crystal & symmetry & functional & remark & result & observed \\
\hline
TaMnBe & Cmcm & r2SCAN meta-GGA & - & atomic volume 12.7 A^3/atom & - \\
Ru2SiS4 & Fd-3m & HSE06 hybrid DFT & - & calculated VBM–CBM gap 0.47 eV & - \\
UOs3B2 & P6/mmm & r2SCAN meta-GGA & - & atomic volume 13.2 A^3/atom & volume = 13.10 Å³/atom (diffraction) \\
manganese cobalt aluminum boride (MnCoAlB$_{2}$) & #63 & r2SCAN meta-GGA & the magnetic order is undecided & largest site-resolved magnetic moment 1.85 μB; volume magnetization μ$_{0M}$ 0.71 T; absolute value of the spin polarization at E$_{F}$ 25 %; magnetic energy difference ΔE = E$_{other}$ − E$_{FM}$ (lowest-energy other order) -0.3 meV per magnetic atom & - \\
SrB2O4 & P21/c & r2SCAN meta-GGA & - & formation energy -2.92 eV atom⁻¹ & - \\
FeO$_{8}$S$_{2}$Tl & #12 & r2SCAN meta-GGA & - & formation energy -1.50 eV atom⁻¹ & - \\
Cs$_{5}$I$_{4}$O$_{2}$Sc & #2 & HSE06 hybrid DFT & - & calculated VBM–CBM gap 2.99 eV & - \\
intermetallic LiTiPtGa & #216 & r2SCAN meta-GGA & - & net spin moment 0.00 μ_B/atom & - \\
lanthanum platinum germanide (LaPtGe) & #187 & r2SCAN meta-GGA & - & net spin moment 0.00 μ_B/atom & - \\
ClNSr$_{2}$ & #166 & HSE06 under pressure (with r²SCAN's cells and pressures) & - & HSE06 minimum direct gap deformation potential dE_g^dir/d ln V 2.07 eV & - \\
EuYO2(OH)2 & P21/m & r²SCAN+rVV10 & the magnetic order is undecided & net spin moment 0.75 μ_B/atom & - \\
radium lutetium niobium oxide (Ra$_{2}$LuNbO$_{6}$) & #225 & r2SCAN meta-GGA & - & ρ 8.92 g/cm³; atomisation energy per atom 6.41 eV atom⁻¹ & - \\
hafnium tin oxide (Hf$_{2}$Sn$_{3}$O$_{10}$) & #12 & r2SCAN meta-GGA & - & ρ 7.92 g/cm³; energy relative to the most stable decomposition products 75 meV per atom; atomisation energy per atom 5.96 eV atom⁻¹ & - \\
ytterbium iodide (YbI$_{2}$) & #186 & HSE06 hybrid DFT & - & calculated lowest direct bandgap 3.11 eV & - \\
Ba$_{8}$Hg$_{2}$I$_{2}$O$_{7}$ & #21 & r2SCAN meta-GGA & - & formation energy -2.28 eV atom⁻¹ & - \\
vanadium technetium fluoride (VTcF$_{7}$) & #83 & r²SCAN+U & - & largest site-resolved magnetic moment 1.51 μB; volume magnetization μ$_{0M}$ 0.00 T; magnetic energy difference ΔE = E$_{other}$ − E$_{FM}$ (lowest-energy other order) -38.4 meV per magnetic atom & - \\
Pd4SbTe7 & R3 & vdW-DF-cx & - & net spin moment 0.00 μ_B/atom & - \\
TiVF6 & P312 & r²SCAN+U & - & atomic volume 12.3 A^3/atom & - \\
D019 Co$_{3}$Mo & - & DFT (PBE) & - & K$_{0}$ 264 GPa & - \\
intermetallic GdPd$_{6}$Ag & #123 & r2SCAN meta-GGA & - & ρ 11.37 g/cm³; energy relative to the most stable decomposition products 29 meV per atom; atomisation energy per atom 4.36 eV atom⁻¹; electronic density of states at the Fermi level N(E$_{F}$) 0.81 per eV per atom & - \\
sodium lithium antimonide (Na$_{5}$LiSb$_{2}$) & #187 & DD-RSH-CAM with spin-orbit coupling & - & calculated energy by which the lowest direct gap exceeds the band gap with the DD-RSH-CAM functional 0.00 eV & - \\
Os$_{2}$SeTe$_{3}$ & #148 & r2SCAN meta-GGA & - & elastic shear modulus 96.3 GPa; Young's modulus E 236 GPa & - \\
SbSe$_{2}$TeTl$_{3}$ & #8 & evGW0 from r²SCAN & - & minimum vertical QP gap in eigenvalue-only self-consistent GW with fixed W (evGW0) 1.66 eV & - \\
lithium platinum hydride (Li$_{5}$Pt$_{2}$H$_{10}$) & #83 & r2SCAN meta-GGA & - & ρ 4.43 g/cm³; atomisation energy per atom 2.84 eV atom⁻¹; electronic density of states at the Fermi level N(E$_{F}$) 0.125 per eV per atom & - \\